{"formula": "Al4CdP4Te", "sg": "R3m", "case": "-2% uniaxial deformation along [11-20]", "xc": "r2SCAN meta-GGA", "average volume per atom [Å3/atom]": 23}
{"formula": "Pb5Ge3Si2", "sg": "R3m", "xc": "SevenNet-0 (machine-learned potential)", "average volume per atom [Å3/atom]": 29}
{"formula": "2H-tungsten diselenide", "case": "at 3 GPa", "experimental value": "WSe2 (P63/mmc) at ambient pressure: volume 20.26 Å³/atom (diffraction)", "xc": "rev-vdW-DF2", "average volume per atom [Å3/atom]": 20}
{"formula": "IrMoGeSi", "sg": "Cmmm", "xc": "optPBE-vdW", "average volume per atom [Å3/atom]": 14}
{"formula": "Tl4CdP4S", "sg": "R3m", "case": "at 1.5 GPa", "xc": "SevenNet-l3i5 (machine-learned potential)", "average volume per atom [Å3/atom]": 27}
{"formula": "Ga2ZnMgBa", "sg": "I-4m2", "case": "+1% uniaxial deformation along [110]", "xc": "PBEsol+D3(BJ)", "average volume per atom [Å3/atom]": 22}
{"formula": "PtY2Te", "sg": "R-3m", "xc": "HSE06 hybrid DFT", "average volume per atom [Å3/atom]": 27}
{"formula": "SnAgLi2", "sg": "Fm-3m", "experimental value": "volume 17.68 Å³/atom (diffraction)", "xc": "r2SCAN meta-GGA", "average volume per atom [Å3/atom]": 17}
{"formula": "CuNb", "sg": "P4/mmm", "xc": "PET-OMat-S (machine-learned potential)", "average volume per atom [Å3/atom]": 15}
{"formula": "Hf2SrPb2O7", "sg": "I4/mmm", "xc": "r2SCAN meta-GGA", "average volume per atom [Å3/atom]": 15}
{"formula": "CdBeSe2", "sg": "P-4m2", "case": "-0.5% equibiaxial strain in (001)", "xc": "r2SCAN+D3(BJ)", "average volume per atom [Å3/atom]": 22}
{"formula": "ZnRu3V2", "sg": "P4/mmm", "xc": "r2SCAN meta-GGA", "average volume per atom [Å3/atom]": 13}
{"formula": "ordered Ge0.5Sn0.5Pb2C2", "sg": "I-4", "xc": "mBEEF", "average volume per atom [Å3/atom]": 20}
{"formula": "HfZrS4", "sg": "P2/m", "case": "-2% uniaxial strain along [010]", "xc": "SevenNet-0+D3(BJ) (machine-learned potential)", "average volume per atom [Å3/atom]": 21}
{"formula": "zinc-blende gallium nitride", "sg": "F-43m", "case": "+3% uniaxial deformation along [111]", "experimental value": "unstrained GaN (P63mc): volume 11.52 Å³/atom (diffraction)", "xc": "DFT-LDA", "average volume per atom [Å3/atom]": 11}
{"formula": "yttrium disilicide", "sg": "Fddd", "experimental value": "YSi2 (P6/mmm): volume 17.71 Å³/atom (diffraction)", "xc": "PET-OMAD-S (machine-learned potential)", "average volume per atom [Å3/atom]": 19}
{"formula": "GaZnCuTi", "sg": "Pmmm", "xc": "r2SCAN+rVV10", "average volume per atom [Å3/atom]": 14}
{"formula": "Sn2Ni2PbO7", "sg": "I4/mmm", "xc": "SevenNet-0 (machine-learned potential)", "remark": "not the ground state", "average volume per atom [Å3/atom]": 12}
{"formula": "NiYSi2", "sg": "R-3m", "xc": "r2SCAN meta-GGA", "average volume per atom [Å3/atom]": 16}
{"formula": "PNO", "sg": "Cc", "xc": "r2SCAN meta-GGA", "average volume per atom [Å3/atom]": 13}
{"formula": "PdNbGe", "sg": "I4/mmm", "xc": "vdW-DF-cx", "average volume per atom [Å3/atom]": 16}
{"formula": "CsBi2F7", "sg": "Cmmm", "case": "at 2.5 GPa", "xc": "r2SCAN meta-GGA", "average volume per atom [Å3/atom]": 19}
{"formula": "ordered NaCaAs0.25P0.75", "sg": "P-43m", "xc": "r2SCAN meta-GGA", "average volume per atom [Å3/atom]": 26}
{"formula": "Li2TlI3", "sg": "P-4m2", "xc": "DFT-LDA", "average volume per atom [Å3/atom]": 32}
{"formula": "YAg2GaS4", "sg": "I-4", "xc": "HSE12s", "average volume per atom [Å3/atom]": 24}
{"formula": "NaYW2O8", "sg": "I-4", "xc": "r2SCAN0", "average volume per atom [Å3/atom]": 12}
{"formula": "Al2S3", "sg": "C2/m", "xc": "DFT (PBEsol)", "average volume per atom [Å3/atom]": 18}
{"formula": "BaPtZnIn", "sg": "R3m", "xc": "r2SCAN meta-GGA", "average volume per atom [Å3/atom]": 27}
{"formula": "HgCa", "sg": "Cmcm", "xc": "HSE06 hybrid DFT", "average volume per atom [Å3/atom]": 29}
{"formula": "In2NP", "sg": "P3m1", "xc": "LAK", "average volume per atom [Å3/atom]": 21}
{"formula": "LiAgB2O4", "sg": "I-4", "xc": "optB86b-vdW", "average volume per atom [Å3/atom]": 9}
{"formula": "CsNa2SbSe3S", "sg": "Cm", "xc": "DFT (PBEsol)", "average volume per atom [Å3/atom]": 32}